{"formula": "CaLaSb2", "sg": "R-3m, no. 166", "xc": "r²SCAN", "bulk modulus [GPa]": 42}
{"formula": "Zr3Al3C5", "sg": "P63/mmc, no. 194", "measured": "bulk modulus = 202 GPa (ceramic)", "xc": "r²SCAN", "bulk modulus [GPa]": 206}
{"formula": "TaW3B4", "sg": "Pm, no. 6", "measured": "Ta0.25W0.75B (alloy, Cmcm): bulk modulus = 340 GPa (radial X-ray diffraction in a diamond-anvil cell)", "xc": "GGA-PBEsol", "bulk modulus [GPa]": 344}
{"formula": "CuHgBeAlTe4", "sg": "I-4, no. 82", "xc": "r²SCAN", "bulk modulus [GPa]": 52}
{"formula": "SbTe5", "sg": "C2, no. 5", "xc": "r2SCAN+D4", "bulk modulus [GPa]": 17}
{"formula": "RbMo3O6", "sg": "P21/m", "xc": "r²SCAN", "bulk modulus [GPa]": 78}
{"formula": "Nb4Al4Si7C14", "sg": "P3m1, no. 156", "xc": "r²SCAN", "bulk modulus [GPa]": 229}
{"formula": "Pb2NiF6", "sg": "I4/mmm, no. 139", "xc": "r2SCAN+U+rVV10", "bulk modulus [GPa]": 84}
{"formula": "Cs8Mo3O12(AsO4)", "sg": "P21", "xc": "r2SCAN+U", "bulk modulus [GPa]": 22}
{"formula": "Tc3NiPd2", "sg": "P63/mmc", "xc": "r²SCAN", "bulk modulus [GPa]": 252}
{"formula": "GeSiS3", "sg": "P21/c, no. 14", "xc": "r2SCAN+rVV10", "bulk modulus [GPa]": 21}
{"formula": "Sr2Pt2Al", "sg": "Fdd2", "xc": "r²SCAN", "bulk modulus [GPa]": 68}
{"formula": "MnB4", "sg": "Pnnm, no. 58", "measured": "MnB4 (monoclinic, Peierls-distorted, P21/c): bulk modulus = 254 GPa (synchrotron powder X-ray diffraction in diamond anvil cell)", "xc": "r²SCAN", "bulk modulus [GPa]": 280}
{"formula": "Ruddlesden–Popper Sr3Ti2O7", "sg": "I4/mmm", "xc": "r²SCAN", "bulk modulus [GPa]": 154}
{"formula": "Tl(OH)F2·H2O", "sg": "Cm, no. 8", "xc": "r2SCAN+rVV10", "bulk modulus [GPa]": 70}
{"formula": "TlGa2AlAs4", "sg": "I-4", "xc": "r²SCAN", "bulk modulus [GPa]": 66}
{"formula": "Sr5Ge2Te2", "sg": "Cmce", "xc": "r2SCAN+rVV10", "bulk modulus [GPa]": 38}
{"formula": "SrCo7Si3", "sg": "P4/nmm, no. 129", "xc": "r²SCAN", "bulk modulus [GPa]": 63}
{"formula": "La17GdO24ICl5", "sg": "P1", "xc": "r²SCAN", "bulk modulus [GPa]": 61}
{"formula": "HgIn2SnS6", "sg": "I41/amd, no. 141", "xc": "r²SCAN", "bulk modulus [GPa]": 56}
{"formula": "KLi2TaSi4O12", "sg": "C2", "xc": "r²SCAN", "bulk modulus [GPa]": 74}
{"formula": "Ni5Si", "sg": "Cmmm", "xc": "r²SCAN", "bulk modulus [GPa]": 228}
{"formula": "τ-MnAl", "xc": "r²SCAN", "bulk modulus [GPa]": 97}
{"formula": "YTi7N8", "sg": "Fm-3m", "xc": "r²SCAN", "bulk modulus [GPa]": 273}
{"formula": "Sr7Cu16ZnO24", "sg": "P1, no. 1", "xc": "r²SCAN", "bulk modulus [GPa]": 102}
{"formula": "Rb2Sr3Si4Te4O24", "sg": "R-3, no. 148", "xc": "r2SCAN+rVV10", "bulk modulus [GPa]": 105}
{"formula": "Ir6ZnGa4Al", "sg": "Immm, no. 71", "xc": "r²SCAN", "bulk modulus [GPa]": 249}
{"formula": "Sr12Ca4BiAs3Te10", "sg": "Pm, no. 6", "xc": "r2SCAN+rVV10", "bulk modulus [GPa]": 37}
{"formula": "TlY2BiO7", "sg": "P-1, no. 2", "xc": "r²SCAN", "bulk modulus [GPa]": 147}
{"formula": "VZn3Ga3", "sg": "R-3m, no. 166", "xc": "r²SCAN", "bulk modulus [GPa]": 106}
{"formula": "Nd2O3", "sg": "R-3c, no. 167", "measured": "Nd2O3 (P-3m1): bulk modulus = 136 GPa (powder, high-pressure equation of state)", "xc": "r²SCAN", "bulk modulus [GPa]": 125}
{"formula": "Mn3Pd2", "sg": "Cmcm, no. 63", "xc": "r2SCAN+rVV10", "bulk modulus [GPa]": 126}